First-principles data

vdW-DF-C09 gives LuAgAs4O12 (P-1, No. 2) an electron effective mass m* of 0.41 m_0.

PBE+D4+SOC gives Se (C2/m) a mean carrier speed at the Fermi energy of 5.533 10⁵ m/s.

DFT (PBEsol) gives BiScO3 (Pnma, No. 62) (under uniaxial strain of +3% in the [100] direction, other dimensions fixed) a strain energy per atom of 8.484 meV per atom and a uniaxial stress (+ tensile, − compressive) of 7.292 GPa.

HSE06 hybrid DFT predicts that half-Heusler TiNiSn has a calculated bandgap energy of 0.63 eV.

r2SCAN meta-GGA gives Ti2V2CN (C2/m, No. 12) (-0.5% biaxial strain parallel to (001)) an average volume per atom of 11.6 Å^3/atom.

DFT (PBE) predicts that Lu2Si2O7 (C2/m) (+1% biaxial strain in the (001) plane) has a strain energy per atom of 1.580 meV per atom and an avg. in-plane stress (+ = tension) of 2.174 GPa.

LAK predicts that CdSiMoO6 (P312, No. 149) has a formation energy per atom of -2.22 eV atom⁻¹.

PET-OMat-S (machine-learned potential) gives In2Te5 (I4/m, No. 87) a VRH shear modulus G of 14.30 GPa, an E_VRH of 32.61 GPa, an elastic stiffness c11 of 30.19 GPa, an elastic stiffness c12 of -3.93 GPa, an elastic stiffness c13 of 11.69 GPa and an elastic stiffness c33 of 54.72 GPa.

r2SCAN+D4 gives K3SI (R3) a formation energy per atom of -1.44 eV atom⁻¹.

GFN1-xTB (tight binding) predicts that Ga3Al3P5As (P3m1, No. 156) (+0.5% biaxial strain parallel to (0001)) has an average volume per atom of 22.2 Å^3/atom.

SevenNet-0 (machine-learned potential) gives Li2NbBiO6 (R-3) (+1.5% biaxial strain in the (0001) plane) an average volume per atom of 12.0 Å^3/atom.

rev-vdW-DF2 predicts that AsS (P63mc, No. 186) has an average volume per atom of 24.4 Å^3/atom. When AsS (P21/c) is measured, the volume is 24.99 Å³/atom (293 K, diffraction).

r2SCAN meta-GGA gives LaIn3 (Pm-3m, No. 221) a calculated bandgap energy of 0.00 eV. Experimentally, it has a band gap of 0 eV (a metal, no gap).

GLLB-SC gives CsPbBrCl2 (P4/mmm) an orientationally averaged effective hole mass (harmonic average) of 0.222 m_0.

SevenNet-l3i5 (machine-learned potential) predicts that AlBN2 (R3m, No. 160) (+2% biaxial strain parallel to (0001)) has a strain energy per atom of 10.98 meV per atom and an avg. in-plane stress (+ = tension) of 10.11 GPa.

PBEsol+D3 gives LiS2O2Cl (Imm2, No. 44) an electron effective mass m* of 1.59 m_0.

r2SCAN meta-GGA predicts that CdBr2 (P-3m1, No. 164) (remark: doubtful: it includes the strain energy of another functional's geometry) has a formation energy per atom of -1.17 eV atom⁻¹. In experiments on CdBr2 (C19, R-3m), the formation enthalpy is -316.2 kJ/mol (298.15 K).

DFT (PBE) predicts that Ni2GeSi (Pmc21) (+3% uniaxial strain along [001]) (remark: doubtful) has a strain energy per atom of 5.837 meV per atom.

optB88-vdW predicts that MnAgAl4 (I4/mmm) has a net spin moment of 0.18 μB per atom.

EAM (force field) predicts that alpha-Zr (P63/mmc, No. 194) (uniaxially strained by +2% along [11-20]) has an average volume per atom of 23.5 Å^3/atom. Measurements on unstrained Zr (P63/mmc) find a volume of 23.28 Å³/atom (diffraction).

r2SCAN meta-GGA predicts that CuTlO2 (R-3m, No. 166) has an average volume per atom of 15.3 Å^3/atom.

EAM (force field) gives FeAu2Ni (P4/mmm, No. 123) an elastic stiffness c44 of 65.60 GPa, a νH of 0.377, a longitudinal wave velocity of the polycrystalline aggregate of 3.642 km/s, a S-wave velocity of the polycrystalline material of 1.621 km/s and an elastic Debye temperature θD of 225.4 K.

DFT (PBE) predicts that CrW3C2N2 (Fmm2, No. 42) (-1.2% biaxial strain parallel to (001)) has an average volume per atom of 9.7 Å^3/atom.

DFT (PBEsol) predicts that WC-type MoN (P-6m2) (-3% biaxial strain in the (10-10) plane) has a unit-cell parameter c of 2.741 Å, a ρ of 9.592 g/cm³, a mean nearest-neighbour distance of 2.123 Å, a minimum first-shell distance around N of 2.123 Å, a longest center-to-vertex distance in the N coordination polyhedron of 2.157 Å and an out-of-plane strain normal to (10-10) of 2.199 %. In experiments on unstrained MoN (WC type, P-6m2), a = 2.86, c = 2.804 Å. In experiments on unstrained MoN (hexagonal), the density is 9.2 g/cm³ (298 K).